Computed values

orthorhombic ScSrZn4 [Pmmm]
functional: r2SCAN
formation energy from the elements: -0.24 eV atom⁻¹

tetragonal CsLi2O4V [I-42m]
functional: PET-MAD-S 1.6 (machine-learned potential)
softest optical mode frequency at q = 0 (negative if unstable): -76.94 cm^-1

orthorhombic AuC4CuRb2 [Pmmm]
functional: AM05
atomic volume: 26.7 Å^3/atom

rhombohedral CSSc2 [R3m]
functional: PBEsol
atomic volume: 14.9 Å^3/atom

orthorhombic Cu2In6LaY [Amm2]
functional: mBEEF
mean density of states in a window of roughly ±0.2 eV centred on EF: 0.272 states/eV per atom

rhombohedral BrNSrZn [R-3m]
functional: PBEsol
formation energy from the elements: -0.76 eV atom⁻¹

Zr3CoAu5Al3 [Imm2]
functional: PBEsol
atomic volume: 17.0 Å^3/atom

cubic rhenium(VI) oxide, +1.5% uniaxial strain along [111], other dimensions held
functional: PBEsol
300 K lattice-scattering resistivity in the basal plane: 5.617 uOhm cm
e-ph resistivity at 300 K (I ∥ c): 5.427 uOhm cm
electron-phonon interaction constant lambda: 0.208
electronic MFP λe (T = 300 K): 24.86 nm
observed: unstrained ReO3 (Pm-3m): resistivity = 6.95 μΩ cm (300 K)